According to optB86b-vdW, ordered SnS₀.₅Se₀.₅Te (P3m1) (-2% (0001) biaxial strain) has a volume of 27 Å³ per atom.

At the r2SCAN+SOC level, ZrTa5Al3C3 (Cm) shows a volume of 15 Å³ per atom.

According to rVV10, WSeTe (P3̄m1) has a volume of 24 Å³ per atom.

According to HSE06 hybrid DFT, Ru₂N (Pnnm) has a volume of 11 Å³ per atom.

According to rev-vdW-DF2, Ti3S4Se2 (P3m1) has a volume of 20 Å³ per atom.

At the r2SCAN+rVV10 level, CoAl₅ (I4/mcm) shows a volume of 15 Å³ per atom.

At the HSE06 hybrid DFT level, Y₂Cu₂Sn (P2/m) shows a volume of 22 Å³ per atom.

At the PET-OMAD-S (machine-learned potential) level, Pb4CdS5 (R-3m) shows a volume of 24 Å³ per atom.

At the GGA-PBEsol level, HfTi₄Mn (C2/m) (-1.2% (001) biaxial strain) shows a volume of 16 Å³ per atom.

According to r2SCAN meta-GGA, ordered Hf₀.₅Zr₁.₅NbN₃ (P6̄m2) has a volume of 11 Å³ per atom.

According to HSE06 hybrid DFT, NbAu₂ (P6/mmm) has a volume of 17 Å³ per atom. Experiment gives it a volume of 16.69 Å³/atom (diffraction).

At the HSE06 hybrid DFT level, GaAl₄N₂Sb₃ (I4̄m2) (remark: doubtful: it relaxed to a cell whose proportions differ from the given one's by over 8%) shows a volume of 20 Å³ per atom.

According to PET-OMat-S+D3(BJ) (machine-learned potential), HfSn4S6Se4 (P3m1) (+0.75% biaxial strain in the (0001) plane) has a volume of 24 Å³ per atom.

At the HSE06 hybrid DFT level, K₂AgIrCl₆ (P3̄m1) shows a volume of 29 Å³ per atom.

At the DFT-LDA level, K₂GaBiO₄ (P2/m) shows a volume of 14 Å³ per atom.

At the r2SCAN meta-GGA level, V₄AlZn₅ (P1) shows a volume of 14 Å³ per atom.

According to r2SCAN+SOC, ordered ScP₀.₂₅As₀.₇₅ (Cmmm) (+3% strain applied along the [010] axis) has a volume of 21 Å³ per atom.

At the GGA-PBEsol level, KAlTe₂ (C2/c) shows a volume of 35 Å³ per atom.

At the r2SCAN+rVV10 level, SrPt₂B₂C (I4/mmm) shows a volume of 13 Å³ per atom.

According to SOGGA, SnZrCl₆ (R3̄) (+1.6% strain applied along the [0001] axis) has a volume of 27 Å³ per atom.

According to optB88-vdW, ZrRuNiMg (F4̄3m) has a volume of 16 Å³ per atom.

According to r2SCAN+rVV10, BaSnBiTaO₆ (Cm) has a volume of 16 Å³ per atom.

At the PET-MAD-S 1.6 (machine-learned potential) level, AlGeO₃ (P3̄1m) (pressure: 10 GPa) shows a volume of 11 Å³ per atom.

According to r2SCAN+D4, ordered Mg₀.₇₅Hg₀.₂₅Te (P4̄3m) has a volume of 34 Å³ per atom.

At the PET-OMat-S (machine-learned potential) level, PtMg2 (Fm-3m) shows a volume of 21 Å³ per atom.

According to HISS, ordered Pd₂In₀.₅Ga₀.₅Al₂ (C2/m) (pressure: 6 GPa) has a volume of 16 Å³ per atom.

According to r2SCAN+SOC, ZrAu₃ (I4/mmm) has a volume of 18 Å³ per atom.

At the GGA-PBEsol level, PbGe7 (R3) shows a volume of 22 Å³ per atom.

At the DFT-LDA level, AgICl₆ (Fm3̄m) shows a volume of 32 Å³ per atom.

According to WC, ordered Rb₀.₅K₀.₅Ba₀.₅Sr₀.₅I₃ (R3) has a volume of 50 Å³ per atom.

According to HSE06 hybrid DFT, La₃YSc₂Se₃S₃ (Cm) has a volume of 23 Å³ per atom.

According to GGA-PBEsol, wurtzite BeSe has a volume of 17 Å³ per atom.